DFT results

Calculations on Os$_2$PO$_5$ (space group I4$_1$/amd) with DFT-PBEsol yield an optical constant k at λ = 589 nm of 1.203, a n(193 nm) of 2.644 and an optical constant k at λ = 193 nm of 0.702. With DFT-PBEsol, we obtain for Ni$_2$AuAl$_5$ (space group P2) a calculated band gap of 0.00 eV. With DFT-HSE06, we obtain for Sr$_2$Pd$_2$Ag (space group C2/c) a density of states N(E) averaged over approximately E$_F$ ± 0.2 eV of 0.273 states/eV per atom and a ΔE relative to Immm of 9.91 meV per atom. With PET-OMat-S+D3(BJ) (machine-learned potential), we obtain for Mg$_2$Cd$_5$Se$_7$ (space group R3m) an average volume per atom of 27.9 Å3/atom. Calculations on C40 CrSi2 (space group P6222) (+1.5% biaxial strain in the (0001) plane, other dimensions held) with DFT-HSE06 yield a calculated band gap of 1.38 eV. Experiment gives unstrained CrSi2 (C40 hexagonal, P6222) a band gap of 0.35 eV (indirect). Calculations on CuGaCl4 (space group P-1) with rev-vdW-DF2 yield an average volume per atom of 23.9 Å3/atom. In experiments on CuGaCl4 (P-42c), the volume is 24.90 Å³/atom (288 K, diffraction). With r²SCAN-L, we obtain for PtCuPTe$_2$ (space group Cmc2$_1$) an enthalpy of formation of -0.23 eV per atom. With r²SCAN+D3(BJ), we obtain for AlPGeS (space group P3m1) (on the lattice of AlPSiS) a calculated smallest direct gap of 2.270 eV. With DFT-HSE06, we obtain for Pd$_5$In$_2$ (space group Cccm) a density of states N(E) averaged over approximately E$_F$ ± 0.4 eV of 0.234 states/eV per atom. Calculations on HfAu$_4$ (space group I4/m) with MS1 yield a density of states N(E) averaged over approximately E$_F$ ± 0.2 eV of 0.227 states/eV per atom. With DFT-HSE06, we obtain for SrAuO$_2$ (space group C2/m) a calculated smallest direct gap of 3.096 eV. Calculations on Au$_8$Ba$_2$Bi$_3$Sb (space group Pm) with DFT-PBEsol yield a lattice constant a of 8.399 Å, a b of 4.853 Å, a cell parameter along the c axis of 9.243 Å, a density ρ of 12.63 g/cm³, an average nearest-neighbor distance of 2.918 Å and a ∠(a, c) of the conventional cell of 114.9 degrees. Calculations on Hf2ZrSiO8 (space group Cmm2) with DFT-PBEsol yield an average volume per atom of 11.2 Å3/atom. With MACE-MPA-0 (machine-learned potential), we obtain for Ni$_2$AuAl (space group F$\bar{4}$3m) a min. optical phonon freq. at Γ (imag. as negative) of 113.4 cm⁻¹. With optB88-vdW, we obtain for L12 CoPt$_3$ a density of states N(E) averaged over approximately E$_F$ ± 0.2 eV of 1.474 states/eV per atom, a ⟨v$_F$⟩ of 2.874 10⁵ m/s, a spin polarisation near the Fermi level of -47.14 %, a modulus of rigidity (Hill average) of 81.38 GPa, a Young's modulus E in the Hill approximation of 217.6 GPa and a single-crystal elastic constant C11 of 300.6 GPa. Experiment gives CoPt3 (Pm-3m) a C11 of 297 GPa (L12 ordered (Cu3Au type), single crystal, 300 K, inelastic neutron scattering). With DFT-r2SCAN, we obtain for orthorhombic SrCuO$_2$ ([001], [100] shear strain component = +2.25%) a calculated band gap of 0.00 eV. Experiment gives unstrained SrCuO2 (Cmcm) a band gap of 1.42 eV (single crystal, 300 K, polarized absorption). With DFT-PBEsol, we obtain for Fe$_2$AgSe$_2$ (space group I4/mmm) a density ρ of 7.562 g/cm³, an average nearest-neighbor distance of 2.537 Å, a lattice constant a of 3.420 Å, a cell parameter along the c axis of 14.17 Å and an average Ag-site bond length (12 nearest neighbors) of 3.168 Å. Calculations on BaLi$_4$P$_2$ (space group R$\bar{3}$m) with SCAN+rVV10 (remark: doubtful: the cell isn't fully relaxed) yield an enthalpy of formation of -0.96 eV per atom. Calculations on Nb2NiBi (space group P21/m) (+1% biaxial strain in the (010) plane) with AM05 yield a density of states N(E) averaged over approximately E$_F$ ± 0.2 eV of 0.842 states/eV per atom. Calculations on CuNi4In (space group P-6m2) with SevenNet-l3i5 (machine-learned potential) yield an enthalpy of formation of 0.06 eV per atom. Calculations on TiMo$_2$Mn (space group F$\bar{4}$3m) with PET-OMat-S (machine-learned potential) yield a modulus of rigidity (Hill average) of 76.63 GPa, a Young's modulus E in the Hill approximation of 204.8 GPa, a single-crystal elastic constant C11 of 356.6 GPa, a single-crystal elastic constant C12 of 134.5 GPa, a single-crystal elastic constant C44 of 59.55 GPa and a ν$_H$ of 0.336. With BLYP, we obtain for LaKSeTe (space group R3m) a Debye temperature derived from elastic moduli of 186.4 K. Calculations on PtCuO$_2$ (space group P2/m) with r²SCANh yield a calculated smallest direct gap of 1.106 eV. Calculations on ordered CdS$_{0.2}$Se$_{0.2}$Te$_{0.6}$ (space group Cm) (under biaxial strain of +1.5% in the (001) plane) with Stillinger-Weber (force field) yield a strain energy of 3.265 meV per atom and an average in-plane stress (tensile positive) of 1.130 GPa. Calculations on SrTl2Se2O8 (space group R-3m) with DFT-HSE06 yield an enthalpy of formation of -1.24 eV per atom. With DFT-HSE06, we obtain for Y$_3$RhZn$_2$ (space group P4/mmm) (remark: doubtful) a density of states N(E) averaged over approximately E$_F$ ± 0.2 eV of 0.464 states/eV per atom. Calculations on NaYSSe (space group R3m) with DFT-PBEsol yield a strong optical absorption onset E$_{onset}$ at 10 μm⁻¹ of 2.797 eV, a reflectivity at 589 nm of 23.27 %, a n(589 nm) of 2.864, an optical constant k at λ = 589 nm of 0.000, a n(193 nm) of 2.303 and an optical constant k at λ = 193 nm of 1.997. With rVV10, we obtain for C$_{10}$H$_{10}$Br$_2$N$_2$Pd (space group C2/m) (remark: doubtful) a harmonic average of the effective mass of holes over crystal directions of 4.084 m0. Calculations on AuGaS2 (space group I-42d) with SCAN yield an average volume per atom of 21.1 Å3/atom. With optB86b-vdW, we obtain for PuRu$_2$ (space group Fd$\bar{3}$m) (remark: doubtful: it includes the strain energy of another functional's geometry) an enthalpy of formation of -0.23 eV per atom. With DFT-r2SCAN, we obtain for TaRh (space group P4/mmm) a density of states N(E) averaged over approximately E$_F$ ± 0.2 eV of 0.716 states/eV per atom, a ⟨v$_F$⟩ of 6.551 10⁵ m/s, a modulus of rigidity (Hill average) of 86.39 GPa, a Young's modulus E in the Hill approximation of 233.1 GPa, a single-crystal elastic constant C11 of 410.1 GPa and a single-crystal elastic constant C12 of 162.4 GPa. Calculations on ordered Cd$_{0.375}$Hg$_{0.625}$S$_{0.875}$Se$_{0.125}$ (space group P3m1) with DFT-r2SCAN yield a lattice constant a of 4.207 Å, a cell parameter along the c axis of 27.48 Å, a density ρ of 6.479 g/cm³ and an average nearest-neighbor distance of 2.565 Å.